DFT results

Q: What does DFT (PBEsol) give for the (001) surface of rutile MoO2 (space group P42/mnm) (4.7 Å film)?
A: The electron work function is 3.17 eV.
Experimentally, MoO2 (P21/c) has a work function of 5.9 eV (photoemission spectroscopy).

Q: What does DFT (PBE) give for zinc-blende CdS (space group F-43m)?
A: The volume per atom is 26.1 Å3/atom.
When it is measured, the volume is 24.81 Å³/atom (diffraction).

Task: estimate the DFT (r2SCAN) result for Bi_Nb in Nb3Mo3C5N (space group P31m) (dopant: Bi, 16.7%).
Answer: unit-cell edge length a 5.263 Å, c lattice constant 5.764 Å, mean dopant–neighbour distance over the 6 closest atoms 2.533 Å and volumetric strain based on volume per atom 3.437 %

Q: What does PBE+D3(BJ) give for neutral V_Sr in B2 SrCd (Sr-rich environment, 32 atoms per supercell) (remark: doubtful: it includes the strain energy of another functional's geometry)?
A: The formation energy is 2.03 eV.

Q: What does DFT (r2SCAN) give for neutral V_Th in YTh3 (space group Pm-3m) (supercell of 32 atoms)?
A: The average outward displacement of the defect's nearest neighbors is 0.005 Å and the greatest distance moved by any host atom is 0.033 Å.

Q: What does WC give for a neutral Pd vacancy in PdSe2 (space group Pa-3) (24-atom cell, Pd-rich) (remark: doubtful: it includes the strain energy of another functional's geometry)?
A: The formation energy is 0.99 eV.

Task: estimate the PET-OMat-S+D3(BJ) (machine-learned potential) result for an isolated sheet of trigonal SbI3 (2 monolayers).
Answer: cleavage energy Ecl 0.22 J m-2

Task: estimate the rev-vdW-DF2 result for hcp Pb.
Answer: electronic density of states near the Fermi level (within about 0.2 eV) 0.567 states/eV per atom and Fermi velocity averaged over the Fermi surface 10.13 10⁵ m/s

Q: What does DFT (LDA) give for a (110) film of BaTe (about 10 Å thick)?
A: The calculated Eg (direct) is 1.672 eV.

Q: What does PBE+D4 give for Zn5S2Se3 (space group I-4m2)?
A: The calculated Eg (direct) is 1.414 eV.
Experimentally, ZnS0.4Se0.6 (alloy, F-43m) has a band gap of 2.83 eV (film, optical transmittance).

Task: estimate the DFT (PBE) result for the (11-20) face of CdSe (space group P63/mmc) (10.2 Å thick).
Answer: ionisation energy 5.57 eV
Measurements on CdSe (P63mc) find an ionisation energy of 6.6 eV (photoemission threshold).

Q: What does PBE+D3(BJ) give for ZrSSe (space group P3m1)?
A: The unit-cell edge length a is 3.681 Å, the c lattice constant is 5.868 Å, the mass density is 4.878 g/cm³, the average nearest-neighbor distance ⟨dNN⟩ is 2.595 Å and the mean spacing of neighbouring layers is 5.867 Å.

Q: What does PBE+D3(BJ) give for Re3S4Cl (space group P-1)?
A: The calculated Eg (direct) is 1.216 eV.

Task: estimate the DFT (r2SCAN) result for a sheet of InSe.
Answer: ionisation energy 6.21 eV

Q: What does DFT (PBEsol) give for Pd3PtAl3Ge (space group R3)?
A: The heat of formation is -0.84 eV atom⁻¹.

Q: What does DFT (LDA) give for GeSb2STe3 (space group R3m)?
A: The volume per atom is 27.5 Å3/atom.